compound	symmetry	system	theory	volume [Å³ per atom]	observed
hexagonal MoTiN₂	P6₃/mmc	under biaxial strain of +1% in the (0001) plane	PET-OMAD-S (machine-learned potential)	9.7	-
tetragonal NaO₄I	I4₁/a	+2.4% axial strain in the [110] direction	CHGNet 0.3.0 (machine-learned potential)	14.5	unstrained NaO4I (I41/a): volume 14.18 Å³/atom (diffraction)
monoclinic AgAu₃Pd₄	C2/m	under biaxial strain of +1.5% in the (100) plane	MACE-MPA-0 (machine-learned potential)	16.8	-
SiGe	P-6m2	-	MACE-MPA-0 (machine-learned potential)	21.8	-
cubic barium zirconium oxide	-	under biaxial strain of +2.4% in the (110) plane	rigid-ion Morse (force field)	15.2	unstrained BaZrO3 (Pm-3m): volume 14.73 Å³/atom (diffraction)
trigonal Ta₅Ti₃C₄	P3m1	-1% axial strain in the [0001] direction	PET-MAD-S 1.6 (machine-learned potential)	13.3	-
tetragonal WRuO₅	I4mm	-	DFT-PBEsol	16.7	-
Cd6ZnS7	I-4m2	-	Stillinger-Weber (force field)	24.0	-
Ga3O4	Fd-3m	-	PET-OMat-S (machine-learned potential)	11.4	-
monoclinic diantimony tritelluride	C2/m	-	PBE+D3(BJ)	30.8	Sb2Te3 (R-3m): volume 31.97 Å³/atom (302 K, diffraction)
tetragonal YSiGeNbS₈	I4̄m2	under biaxial strain of -3% in the (001) plane	DFT (LDA)	20.1	-
zinc-blende AlP	F-43m	-	DFT-PBEsol	20.4	-
orthorhombic TiPbO₂Te	Pmm2	-	DFT-PBEsol	20.1	-
hexagonal Zn₂PH	P6̄m2	at 2 GPa	DFT-r2SCAN	15.6	-
cubic AuLi₂Sb	F4̄3m	+1.6% axial strain in the [111] direction	DFT-r2SCAN	17.7	unstrained AuLi2Sb (F-43m): volume 16.71 Å³/atom (diffraction)
CsCl-type InRh	Pm-3m	-	PET-MAD-S 1.6 (machine-learned potential)	16.5	volume 16.32 Å³/atom (diffraction)